Benchmark for CsGa3(SeO3)2F6 (P63mc)

Volume. Calculations give 14.91 Å³/atom with r2SCAN and 14.45 Å³/atom with r2SCAN+rVV10. In the lab it is 14.75 Å³/atom (273 K, diffraction).